{"compound": "C40 VSi2", "method": "GGA-PBE", "remark": "doubtful: it includes the strain energy of another functional's geometry", "energy relative to the P6422 structure [meV/atom]": 0.02}
{"compound": "CdCl2", "system": "sheet", "method": "GGA-PBEsol", "theoretical band gap [eV]": 3.8}
{"compound": "ordered ZnSe0.5Te0.5", "space_group": "P3m1, #156", "system": "-1% biaxial strain in the (11-20) plane", "measured": "unstrained ZnSe0.5Te0.5 (alloy, F-43m): band gap 2.12 eV", "method": "HSE06", "theoretical smallest direct gap [eV]": 1.260}
{"compound": "TaTiO4", "space_group": "P-421m, #113", "method": "PET-OMat-S (machine-learned potential)", "lowest optical phonon at the zone centre (negative if imaginary) [cm⁻¹]": 111.7}
{"compound": "stannite Cu2ZnSnS4", "system": "+0.8% uniaxial strain along [001]", "measured": "unstrained Cu2ZnSnS4 (I-4): volume 20.02 Å³/atom (293 K, diffraction)", "method": "LDA", "volume [Å³/atom]": 19}
{"compound": "SrGdCu10", "space_group": "P6/mmm, #191", "method": "SevenNet-0 (machine-learned potential)", "remark": "without LO-TO splitting", "top optical phonon [cm-1]": 270}
{"compound": "Pb2AsNbO6", "space_group": "Pmm2, #25", "method": "r²SCAN", "energy of formation [eV/atom]": -1.8}
{"compound": "CsCl-type NiGa", "method": "GGA-PBE", "density of states within about 0.2 eV of the Fermi level [states/eV per atom]": 0.460, "mean Fermi velocity [10⁵ m/s]": 6.928, "shear modulus (Hill average) [GPa]": 38.49, "Young's modulus (Hill average) [GPa]": 106.2, "elastic constant C11 [GPa]": 165.1, "elastic constant C12 [GPa]": 139.2}
{"compound": "YSc2InN4", "space_group": "I-4m2, #119", "method": "PET-MAD-S 1.6 (machine-learned potential)", "volume [Å³/atom]": 13}
{"compound": "TiNiSi4", "space_group": "Amm2, #38", "system": "at 4 GPa", "method": "GGA-PBE", "volume [Å³/atom]": 13}
{"compound": "PtSn3P2", "space_group": "P1, #1", "system": "-0.8% biaxial strain in the (001) plane", "method": "PET-MAD-S 1.6 (machine-learned potential)", "volume [Å³/atom]": 23}
{"compound": "Sc5AlN6", "space_group": "C2/m, #12", "method": "r²SCAN", "hole mass (harmonic mean over directions) [m_e]": 0.389}